First-principles data

NbRuNiAl [P4mm]; DFT-PBEsol; bulk modulus: 204 GPa
RhAl3 [Pm-3m]; PET-OMAD-S (machine-learned potential); bulk modulus: 136 GPa
Li8TeS3 [Pm-3m]; DFT-PBEsol; computed band gap: 2.4 eV
Al2BAs3 [I-4m2]; RPBE; computed smallest direct gap: 0.837 eV
zinc-blende BP [F-43m], +2.4% uniaxial strain along [001]; PBEsol on HSE06 bands with spin–orbit coupling; electron mobility at 300 K (mean over directions): 1692 cm²/(V s); electron mobility at 300 K (along the stress): 2374 cm²/(V s); electron mobility at 300 K (across the stress, on average): 1351 cm²/(V s); hole mobility at 300 K (mean over directions): 2050 cm²/(V s); hole mobility at 300 K (along the stress): 2585 cm²/(V s); hole mobility at 300 K (across the stress, on average): 1782 cm²/(V s); vs observed: unstrained BP (F-43m): hole mobility = 70 cm²/(V s) (300 K); unstrained BP (zincblende, F-43m): electron mobility = 120 cm²/(V s) (300 K, drift mobility)
InRh2Ti [Fm-3m]; DFT-PBEsol; formation energy: -0.7 eV per atom
cubic Laves phase yttrium dialuminide; DFT-PBE; density of states within about 0.2 eV of the Fermi level: 0.589 states/eV per atom
PtAl3 [Pm-3n]; DFT-PBEsol (remark: without LO-TO splitting); highest zone-center phonon: 532 cm⁻¹
Si2GeSn [P-4m2], -1% biaxial strain in the (001) plane; PET-OMat-S (machine-learned potential); energy relative to the unstrained cell: 1.654 meV/atom; mean in-plane stress, positive in tension: -1.073 GPa
Zn2HgSeTe2 [I-4m2]; DFT-PBEsol (remark: doubtful: the gap is so narrow that the bands may be inverted); hole mass (harmonic mean over directions): 0.064 m_e
Ga2AgTi [P-6m2]; DFT (r2SCAN); elastic Debye temperature: 360.6 K
epsilon-ZrH2 [I4/mmm], at 15 GPa; DFT-PBEsol; density of states within about 0.2 eV of the Fermi level: 0.154 states/eV per atom; mean Fermi velocity: 5.295 10⁵ m/s; elastic constant C11: 335.0 GPa; elastic constant C12: 141.6 GPa; elastic constant C13: 162.2 GPa; elastic constant C33: 204.4 GPa
HgBeS2 [R3m], +2.4% uniaxial strain along [0001]; LAK; computed band gap: 1.1 eV
cadmium(II) telluride; DFT (r2SCAN); hole mass (harmonic mean over directions): 0.206 m_e; vs observed: hole mass = 0.66 m_e (zincblende, 77 K)
Al2InBN4 [P-42m], -2% uniaxial strain along [001]; DFT-PBEsol; volume: 10 Å³ per atom
MoNbCSi [P3m1]; DFT-PBEsol; lowest optical phonon at the zone centre (negative if imaginary): 174.6 cm⁻¹; resistivity from phonons at 300 K (in the basal plane): 85.53 μΩ cm; resistivity from phonons at 300 K (along c): 73.50 μΩ cm; electron-phonon coupling constant λ: 0.875; electrons' mean free path at 300 K: 1.591 nm
galena (lead monosulfide), +3% biaxial strain in the (001) plane, other dimensions held; LAK; computed band gap: 1.3 eV; vs observed: unstrained PbS (Fm-3m): band gap = 0.42 eV (300 K)
B2 AgMg, +1.6% biaxial strain in the (110) plane; DFT-PBEsol; volume: 18 Å³ per atom; vs observed: unstrained AgMg (Pm-3m): volume = 16.85 Å³/atom (diffraction)
Ge2Si [I41/amd]; PET-OMAD-S (machine-learned potential); formation energy: 0.0 eV per atom
Sn3GeO8 [Immm]; rigid-ion Morse (force field); energy of mixing from SnO2 and GeO2 in the P42/mnm structure: 29.19 meV/atom
cubic boron monoarsenide [F-43m], +2.4% biaxial strain in the (110) plane, other dimensions held; AM05; energy relative to the unstrained cell: 17.09 meV/atom; mean in-plane stress, positive in tension: 8.027 GPa
Ti3SiCN3 [P4mm]; SevenNet-l3i5 (machine-learned potential); lowest optical phonon at the zone centre (negative if imaginary): -308.9 cm⁻¹
beta-mercury(II) sulfide [F-43m]; PW91; volume: 27 Å³ per atom; vs observed: volume = 25.05 Å³/atom (diffraction)
HfZrMo2N4 [P4/mmm]; MACE-MPA-0 (machine-learned potential); elastic constant C44: 52.76 GPa; Poisson's ratio (Hill average): 0.356; longitudinal speed of sound in a polycrystal: 6.448 km/s; transverse speed of sound in a polycrystal: 3.051 km/s; elastic Debye temperature: 456.5 K